HgVF6 in R-3; r2SCAN meta-GGA; V/N 13.7 Å³ per atom
UAs2 in Pnma; HSE06 hybrid DFT; average DOS within approximately ±0.4 eV of the Fermi level 0.125 states/eV per atom; spin polarization P close to the Fermi level 36.77 %; max. atomic spin moment m_s 1.896 μ_B; vs experiment: UAs2 (tetragonal, P4/nmm): ordered moment 1.6 μB (for U, neutron diffraction)
SnGeCSi5 in P222, uniaxially strained by +3% along [001], zero transverse strain; r2SCAN meta-GGA; mean NN distance 2.198 Å; distance from silicon to the closest atom in its first coordination shell 2.049 Å; longest Si bond length in the first coordination shell 2.382 Å
La3Ga in P4/mmm; r2SCAN meta-GGA; softest optical mode frequency at q = 0 (negative if unstable) 49.75 1/cm
C4H16Cl6N2Pt in Immm; WC (remark: doubtful); CBM effective mass 2.73 mₑ
Au4CoSn2S7 in C2; PBEsol+SOC (remark: not the ground state); max. atomic spin moment m_s 2.186 μ_B; maximum magnitude of the site-projected orbital moment 0.184 μ_B
NiGeF4 in C2/c, 3 GPa; optB86b-vdW; total magnetic moment per atom 0.33 Bohr magnetons per atom
TaMn2Ga in P4/mmm; v2-sregTM; average DOS within approximately ±0.2 eV of the Fermi level 0.559 states/eV per atom; Fermi velocity averaged over the Fermi surface 2.733 10⁵ m/s; spin polarization P close to the Fermi level -39.09 %; max. atomic spin moment m_s 1.627 μ_B
ScPdCu3Ni in R3m, +1.5% (0001) biaxial strain; r2SCAN meta-GGA; average DOS within approximately ±0.2 eV of the Fermi level 0.447 states/eV per atom; E_strain 4.648 meV atom⁻¹; average in-plane stress (tensile positive) 3.667 GPa
double perovskite Ba2MgMoO6; r2SCAN meta-GGA; unit-cell edge length a 8.095 Å; crystal density 6.147 g/cm³; mean NN distance 2.136 Å; vs experiment: a = 8.084 Å
Ti5Co3 in P4/mmm, 12 GPa; MS1; average DOS within approximately ±0.2 eV of the Fermi level 0.685 states/eV per atom; spin polarization P close to the Fermi level 19.02 %; max. atomic spin moment m_s 1.173 μ_B
NaInSbH in P63mc, on the lattice of NaInAsH; HSE06 hybrid DFT; calculated E_g^dir 2.301 eV
Ba4PdCuZn2 in P-6m2; HSE06+D3(BJ); V/N 35.4 Å³ per atom
V2MoAl in P42/mmc; r2SCAN meta-GGA; V/N 14.2 Å³ per atom
PdTe2Br6 in P-1; HSE06+D3 (remark: doubtful: it relaxed to a cell whose proportions differ from the given one's by over 8%); calculated electronic band gap 2.13 eV
Cd4HgZnSe6 in P3m1; PET-OMAD-S (machine-learned potential); Voigt–Reuss–Hill shear modulus 15.19 GPa; Hill Young's modulus E_H 41.55 GPa; elastic stiffness constant C11 71.02 GPa; elastic stiffness constant C12 43.37 GPa; elastic stiffness constant C13 38.53 GPa; elastic stiffness constant C33 88.02 GPa
PbCd2STe2 in Imm2, +1% (001) biaxial strain; GLLB-SC; calculated E_g^dir 2.135 eV
Rb2LiNF6 in Fm-3m; r2SCAN meta-GGA; formation energy -1.70 eV atom⁻¹
rhombohedral KO3I; HSE06 hybrid DFT; calculated E_g^dir 3.572 eV; vs experiment: KO3I (P1): optical gap 4.02 eV (single crystal, 298 K, optical absorption edge)
Mn2CuGa in P4/mmm; PET-OMat-S (machine-learned potential) (remark: without LO-TO splitting); maximum zone-center phonon frequency (no LO-TO splitting) 271 1/cm
Hf3PbC2 in P63/mmc; BEEF-vdW; calculated electronic band gap 0.00 eV
CdSn2Se3 in I4/mmm; TPSS; average DOS within approximately ±0.2 eV of the Fermi level 0.073 states/eV per atom
BeCu2SiS4 in I-4; PET-OMAD-S (machine-learned potential); V/N 16.2 Å³ per atom
ordered Mn3Si1.5Ge0.5 in R3m, 12 GPa; SOGGA; total magnetic moment per atom 0.57 Bohr magnetons per atom